Computed values

Calculations on Mg3Cd2ZnS6 (P-4m2) with PBEsol yield a hole mass (harmonic mean over directions) of 0.510 m_e, a shear modulus (Hill average) of 19.46 GPa, a Young's modulus (Hill average) of 52.83 GPa, an elastic constant C11 of 95.24 GPa and an elastic constant C12 of 36.03 GPa.

With r2SCAN, we obtain for Ga7P2As4Sb (R3m) (remark: without LO-TO splitting) a highest zone-center phonon of 370 cm⁻¹.

With HSE06+D3(BJ), we obtain for Sc3VO4Br4 (Fmm2) (at 6 GPa) a largest spin moment on one atom of 1.627 μB.

With r2SCAN, we obtain for Be3Mg3S5Te (P3m1) a density of 2.703 g/cm³, a mean distance to the nearest neighbour of 2.273 Å, a lattice constant a of 3.813 Å, a lattice constant c of 18.93 Å and a mean distance from the Be site to its 4 nearest neighbours of 2.292 Å.

With HSE06, we obtain for Ba2CaSbBr2Cl (P4/mmm) (lattice fixed to that of Sr2CaSbBr2Cl) (remark: without LO-TO splitting) a highest zone-center phonon of 184 cm⁻¹.

With LDA, we obtain for Y2AuCu (Amm2) a density of states within about 0.2 eV of the Fermi level of 0.773 states/eV per atom and a mean Fermi velocity of 3.304 10⁵ m/s.

With r2SCAN+SOC, we obtain for In2Bi (P63/mmc) a density of states within about 0.2 eV of the Fermi level of 0.400 states/eV per atom.

Calculations on SrPbSO6 (P312) (lattice fixed to that of CaPbSO6) with r2SCAN yield a mean distance to the nearest neighbour of 1.808 Å and a mean distance from the Sr site to its 6 nearest neighbours of 2.429 Å.

With r2SCAN0, we obtain for CaMnS2O8 (C2/m) a theoretical band gap of 7.37 eV.

Calculations on ZrTa3Cr8 (P-4m2) with PBEsol yield a density of states within about 0.4 eV of the Fermi level of 0.924 states/eV per atom, a shear modulus (Hill average) of 83.11 GPa, a Young's modulus (Hill average) of 223.9 GPa, an elastic constant C11 of 357.4 GPa, an elastic constant C12 of 180.7 GPa and an elastic constant C13 of 193.6 GPa.

Calculations on MgBe2SeS2 (Cc) (uniaxial [001] strain of -1.2%) with SG4 yield a lowest optical phonon at the zone centre (negative if imaginary) of 83.56 cm⁻¹.

Calculations on BSi2As (I-42d) (+1.5% biaxial strain in the (001) plane) with SOGGA yield an energy relative to the unstrained cell of 4.523 meV/atom and a mean in-plane stress, positive in tension of 3.026 GPa.

Calculations on ZrVSn (P4/nmm) with r2SCAN yield a density of states within about 0.2 eV of the Fermi level of 0.508 states/eV per atom.

With HSE06, we obtain for Sr2SnO4 (Cmce) (under 2.5 GPa pressure) a theoretical band gap of 4.86 eV. Measurements on Sr2SnO4 (Cmce) at ambient pressure find an optical gap of 4.6 eV (roughly, at an unstated temperature, by optical absorption).

With DD-RSH-CAM, we obtain for In5Ga2P5As2 (R3m) (under 2 GPa pressure) a theoretical band gap of 1.03 eV.

Calculations on RbNa2OCl (P4/mbm) with HSE06 yield a density of 2.603 g/cm³, a mean distance to the nearest neighbour of 2.578 Å, a lattice constant a of 6.438 Å, a lattice constant c of 5.631 Å and a mean distance from the Na site to its 2 nearest neighbours of 2.285 Å.

Calculations on InGa3Te3S (P3m1) (under 1.5 GPa pressure) with MACE-MPA-0+D3(BJ) (machine-learned potential) yield a lowest optical phonon at the zone centre (negative if imaginary) of 25.56 cm⁻¹.

Calculations on NiSbAs (Pmn21) with PET-OMat-S (machine-learned potential) yield a volume of 19.0 Å³ per atom.

With r2SCAN, we obtain for SrGa2O4 (P21) a hole mass (harmonic mean over directions) of 1.604 m_e.

Calculations on CaLa2SnO (P4/mmm) with r2SCAN+rVV10 yield a volume of 24.6 Å³ per atom.

Calculations on Gd6TeO12 (R-3) with PBEsol yield an elastic constant C33 of 247.1 GPa, an elastic constant C44 of 70.44 GPa, a largest spin moment on one atom of 6.835 μB, a Poisson's ratio (Hill average) of 0.300, a longitudinal speed of sound in a polycrystal of 5.472 km/s and a transverse speed of sound in a polycrystal of 2.923 km/s.

With r2SCAN, we obtain for Sr2Ru4Ge2AsP (Amm2) a lattice constant a of 5.961 Å, a lattice constant b of 5.958 Å, a lattice constant c of 10.62 Å, a density of 7.312 g/cm³, a mean distance to the nearest neighbour of 2.540 Å and a shortest distance from Ge to its first shell of neighbours of 2.426 Å.

Calculations on Ca4N2BrI (R-3m) with PBEsol yield a lowest optical phonon at the zone centre (negative if imaginary) of 57.56 cm⁻¹, a mean electronic relative permittivity of 5.463, a long-wavelength refractive index (mean over directions) of 2.337 and a birefringence (extraordinary less ordinary index) of -0.025.

With DD-PBE0, we obtain for SrZnAl2O5 (C2) a theoretical band gap of 5.65 eV.

Calculations on BaCO3 (R3m) ((0001) plane strained biaxially by +0.5%) with OFR2 yield a volume of 14.4 Å³ per atom. In experiments on unstrained BaCO3 (Pnma), the volume is 15.23 Å³/atom (298 K, diffraction).

Calculations on Mo5RuAgAl (Pmm2) with PET-OMat-S (machine-learned potential) yield a shear modulus (Hill average) of 70.81 GPa, a Young's modulus (Hill average) of 190.9 GPa, a Poisson's ratio (Hill average) of 0.348, a longitudinal speed of sound in a polycrystal of 5.623 km/s, a transverse speed of sound in a polycrystal of 2.714 km/s and an elastic Debye temperature of 364.6 K.

Calculations on TiAgZnSn (P4mm) with r2SCAN yield a resistivity times mean free path, ρλ (in the basal plane) of 12.76 10⁻¹⁶ Ω m² and a resistivity times mean free path, ρλ (along c) of 51.65 10⁻¹⁶ Ω m².

With r2SCAN+D3(BJ), we obtain for MgCu2SiS2TeSe (P1) an electron effective mass of 0.24 electron masses.

With DD-RSH-CAM+SOC, we obtain for CdAg2TiS4 (I-4) a theoretical band gap of 2.59 eV.

With LDA, we obtain for KAgSbCl6 (C2) (remark: doubtful: it relaxed to a cell whose proportions differ from the given one's by over 8%) a density of states within about 0.2 eV of the Fermi level of 0.780 states/eV per atom.

Calculations on CsNbCl6 (R-3) (under 8 GPa pressure) with DD-PBE0+SOC yield a theoretical band gap of 3.56 eV.

With HLE16, we obtain for Ga3Al2N5 (Imm2) a mean electronic relative permittivity of 4.574 and a long-wavelength refractive index (mean over directions) of 2.139.